Calculated properties

formula & symmetry & case & functional & remark & result & experiment \\
\hline
NaSnNbBiO6 & F-43m & - & MACE-MPA-0 (machine-learned potential) & without LO-TO splitting & top zone-centre optical mode 801 1/cm & - \\
lanthanum palladium germanide LaPd$_2$Ge$_2$ & I4/mmm & at 4 GPa & DFT (PBE) & - & volume change -3.501 % & - \\
gallium aluminum arsenide GaAl$_3$As$_4$ & Cm & +1.5% shear strain between [001] and [010] & revPBE+D3(BJ) & - & m$_h$* (harmonic average over directions) 0.245 m₀ & - \\
ThAu2 & P6/mmm & - & DFT (PBEsol) & - & crystal density 15.80 g cm⁻³; average nearest-neighbor distance ⟨d$_{NN}$⟩ 2.899 Å; lattice parameter a 4.745 Å; lattice parameter c 3.373 Å; mean distance between the gold site and the 3 closest atoms 2.739 Å & a = 4.747, c = 3.421 Å (diffraction) \\
cubic zirconium oxide & - & - & DFT (PBE) & - & lattice parameter a 5.116 Å; crystal density 6.113 g cm⁻³; average nearest-neighbor distance ⟨d$_{NN}$⟩ 2.215 Å; d$_{min}$(Zr–first shell) 2.215 Å; longest Zr–neighbour distance in the first coordination sphere 2.215 Å & a = 5.07 Å (fluorite), density = 5.89 g/cm³ (cubic, single crystal) \\
L12 AuAg$_3$ & - & - & AM05 & - & DOS near E$_F$ (about ±0.2 eV) 0.262 states/eV per atom & - \\
mercury(II) fluoride & P4$_2$/mnm & - & GW (G0W0@PBE) & - & theoretical VBM–CBM gap 3.69 eV & - \\
hafnium zirconium titanium nitride HfZr$_2$Ti$_2$N$_5$ & Immm & +1% biaxial strain in the (001) plane & DFT (PBEsol) & - & longest Hf–neighbour distance in the first coordination sphere 2.235 Å; strain perpendicular to the (001) plane -0.660 % & - \\
GeSn4S2Te3 & I4mm & at 1 GPa & DFT-LDA & - & volume 26.7 Å^3/atom & - \\
titanium molybdenum hydride TiMoH & Cm & - & DFT (PBE) & - & d$_{min}$(Ti–first shell) 1.895 Å; longest Ti–neighbour distance in the first coordination sphere 1.895 Å & - \\
Co$_5$Ge$_2$Si$_3$ & P4/mmm & - & DFT (PBEsol) & - & magnetic moment per atom 0.26 μB per atom & - \\
Ca2LaRuO6 & R-3 & with the lattice vectors of Sr2LaRuO6 & DFT (PBE) & - & largest on-site spin moment 1.581 Bohr magnetons & - \\